compound & space group & measured & method & result \\
\hline
CsCl-type TlCl & - & volume 29.68 Å³/atom (diffraction) & DFT (LDA) & average volume per atom 25 A^3/atom \\
pyrite-type RhSe$_2$ & Pa$\bar{3}$, No. 205 & - & vdW-DF-cx & formation energy per atom -0.4 eV per atom \\